Computed values

[PBE+D3(BJ)] ordered Zr0.5Ti0.5Br, 2D form: a-axis lattice constant = 3.341 angstrom, mean distance to the closest neighbouring atom = 2.688 angstrom, thickness t measured between outermost atomic centres = 6.066 angstrom
[HSE06] In1 Te1, 2D form, bilayer, one layer rotated by 180°, Te at the hollow site: computed VBM–CBM gap = 1.6 eV
[PBE+D3(BJ)] ZnIn2S4, sheet (remark: doubtful): work function = 6.5 eV
[PBE] ordered SrSe0.5S0.5 (space group P4/nmm), periodic 4/4 multilayer: theoretical density = 4.018 g/cm3, mean distance to the closest neighbouring atom = 3.045 angstrom, a-axis lattice constant = 4.376 angstrom, lattice constant c = 24.71 angstrom, average distance d_avg from Se to the 6 nearest atoms = 3.116 angstrom, average distance d_avg from S to the 6 nearest atoms = 3.069 angstrom
[PBEsol] C1 Ge1 Si6 Sn4 (space group Pmn21), periodic 2/2 multilayer: average distance d_avg from C to the 4 nearest atoms = 2.064 angstrom
[PBE] ordered Ta0.5Nb0.5N (space group Imm2), periodic 3/3 multilayer: E_form = -1.1 eV/atom
[MEAM (force field)] hcp Pd (space group P63/mmc): volume = 15 Å³/atom [experiment: Pd (Fm-3m): volume = 14.71 Å³/atom (diffraction)]
[PBEsol] Ir4Pd3Au3 (space group Pmmn), 2 + 2 superlattice: theoretical density = 18.54 g/cm3, mean distance to the closest neighbouring atom = 2.693 angstrom, a-axis lattice constant = 2.754 angstrom, unit-cell parameter b = 13.79 angstrom, lattice constant c = 7.919 angstrom, average distance d_avg from Pd to the 12 nearest atoms = 2.743 angstrom
[PBE+D3(BJ)] ordered In0.5Ga0.5S, 2D form, bilayer, 0° twist, S atop Ga: computed VBM–CBM gap = 1.5 eV
[r2SCAN] Nb2W4IrPt (space group Pm): volume = 16 Å³/atom
[PBE] Fe2 Ni1 Pt1 (space group P4/mmm), periodic 1/1 multilayer: DOS within ~0.4 eV of E_F = 0.820 states/eV per atom, spin polarization P close to the Fermi level = -51.90 %, maximum local spin moment = 2.785 μB
[WC] ordered Mg0.5Cd0.5O (space group P-4m2): electron effective mass m* = 0.20 m₀
[PBEsol] Fe3 Ni1 (space group P4/mmm): a-axis lattice constant = 3.904 angstrom, lattice constant c = 2.904 angstrom, theoretical density = 8.491 g/cm3, mean distance to the closest neighbouring atom = 2.432 angstrom, average distance d_avg from Ni to the 8 nearest atoms = 2.432 angstrom
[r²SCAN+D4] Bi1 S1 Sb1 Te2, 2D form (remark: doubtful): ionization potential = 5.3 eV
[MS2] CsSnI2Br perovskite (space group P4/mmm): volume = 45 Å³/atom
[PBE] Bi1 Sb1 Te3, 2D form, parallel bilayer, Te-on-Te stacking: computed smallest valence-to-conduction band gap at the same k-point = 0.816 eV
[r2SCAN] ZrS2, sheet: electron affinity χ = 5.3 eV
[PBEsol] TaPbS2 (space group P63/mmc): volume = 21 Å³/atom
[MS2] ZrGeSi (space group Fdd2): DOS within ~0.4 eV of E_F = 0.331 states/eV per atom
[PET-MAD-S 1.6+D3(BJ) (machine-learned potential)] ordered K0.25Na0.25Li0.5Cl0.5I0.5 (space group R3m), periodic 2/2 multilayer: volume = 26 Å³/atom
[r2SCAN] CsKSn2P2 (space group P3m1), 2 + 2 superlattice: volume = 32 Å³/atom
[PBE0+D3(BJ)-ATM] ordered In0.5Ga0.5Te, 2D form, bilayer, 0° twist, Te at the hollow site: computed smallest valence-to-conduction band gap at the same k-point = 2.193 eV
[LDA] AgCu3Ni2Sn2 (space group Pmm2): computed VBM–CBM gap = 0.0 eV
[PBEsol] MgZnCd2Te4 (space group P-4m2), 1 + 1 superlattice: theoretical density = 5.291 g/cm3, mean distance to the closest neighbouring atom = 2.740 angstrom, a-axis lattice constant = 4.498 angstrom, lattice constant c = 12.79 angstrom, average distance d_avg from Mg to the 4 nearest atoms = 2.776 angstrom, average distance d_avg from Zn to the 4 nearest atoms = 2.662 angstrom